GaIn2BN4 (Pm) by SevenNet-0 (machine-learned potential) => volume 12.1 Å^3/atom
AgCu4Al5 (C2/m), +3.6% uniaxial strain along [010] by LAK => density of states within about 0.2 eV of the Fermi energy 0.201 states/eV per atom
PdFeCo3Ni3 (P4mm) by AM05 => net spin moment 1.25 μB/atom
ordered KTa0.5Nb0.5O3 (P4mm) by vdW-DF-C09 => volume 12.7 Å^3/atom
WN (P6_3mc) by PET-MAD-S 1.6 (machine-learned potential) => lowest optical phonon frequency at Γ (imaginary shown as negative) 85.67 cm^-1
HfZr2SiO8 (Pmmm) by rSCAN (remark: doubtful: it includes the strain energy of another functional's geometry) => E_form -3.39 eV atom⁻¹
Zr2Rh4AlSb (R-3m) by r2SCAN => lattice parameter along the a axis 4.485 Å, unit-cell edge length c 22.76 Å, ρ_calc 9.331 g cm⁻³, mean NN distance 2.648 Å
CrPI (P-6m2), on the lattice of MoPI by rev-vdW-DF2 => mean NN distance 2.533 Å, average Cr-site bond length (6 nearest neighbors) 2.606 Å
HfZrMo2O8 (C222) by CHGNet 0.3.0 (machine-learned potential) => G_Hill 28.30 GPa, aggregate Young's modulus Y (VRH) 78.81 GPa, Poisson's ratio (Voigt–Reuss–Hill average) 0.392, polycrystalline longitudinal sound velocity 5.256 km s⁻¹, polycrystalline transverse sound velocity 2.213 km s⁻¹, elastic-constant Debye temperature TD 308.3 K
TlGaPAs (Pmm2) by LDA => volume 24.2 Å^3/atom
PbSe (Cmcm) by r2SCAN => calculated min. direct gap 1.133 eV [measured: PbSe (rocksalt, Fm-3m): smallest direct gap 0.29 eV (300 K, direct)]
PtHgIn (P3m1), P3m1 order with 33% unlike pairs by PBEsol => volume 21.7 Å^3/atom
wurtzite InSb (P6_3mc), +2% biaxial strain in the (11-20) plane by LDA => volume 34.6 Å^3/atom [measured: unstrained InSb (F-43m): volume 33.85 Å³/atom (diffraction)]
SrC2-II (C2/c), -3% uniaxial strain along [001] by GW (G0W0 from PBE) => calculated band gap Eg 4.20 eV
cubic ZnS by HSEsol => calculated band gap Eg 3.33 eV [measured: band gap 3.7 eV (sphalerite, 0 K)]
TiNbSi4 (F222), -0.75% uniaxial strain along [001] by SevenNet-l3i5 (machine-learned potential) => volume 14.5 Å^3/atom
Ti2TaAl3 (Pmmm), +1% biaxial strain in the (100) plane by PBEsol => calculated band gap Eg 0.00 eV
GaN (Fm-3m), on the lattice of AlN by HSEsol => calculated band gap Eg 2.86 eV [measured: unstrained GaN (wurtzite, P63mc): band gap 3.4 eV (at Γ)]
ordered ZnS0.5Se0.5 (P-4m2), +2.25% biaxial strain in the (001) plane, other dimensions held by PBEsol => calculated band gap Eg 1.40 eV
MgCoNi2C (P4/mmm) by PBEsol => E_form -0.14 eV atom⁻¹
BaSrTiPbO6 (Pmm2), +2.4% biaxial strain in the (001) plane by TPSS => CBM effective mass 0.45 m0
HfZr3S8 (Cmmm) by SevenNet-l3i5 (machine-learned potential) (remark: doubtful: it relaxed to a cell whose proportions differ from the given one's by over 8%) => volume 20.4 Å^3/atom
Ti3Ta2Nb2N7 (R3m) by PET-OMAD-S (machine-learned potential) => G_Hill 132.1 GPa, aggregate Young's modulus Y (VRH) 343.3 GPa, elastic stiffness c11 450.6 GPa, elastic stiffness c12 149.6 GPa, elastic stiffness c13 243.0 GPa, elastic stiffness c33 391.6 GPa
Zr3GeO8 (Amm2) by HSE06 => calculated min. direct gap 4.404 eV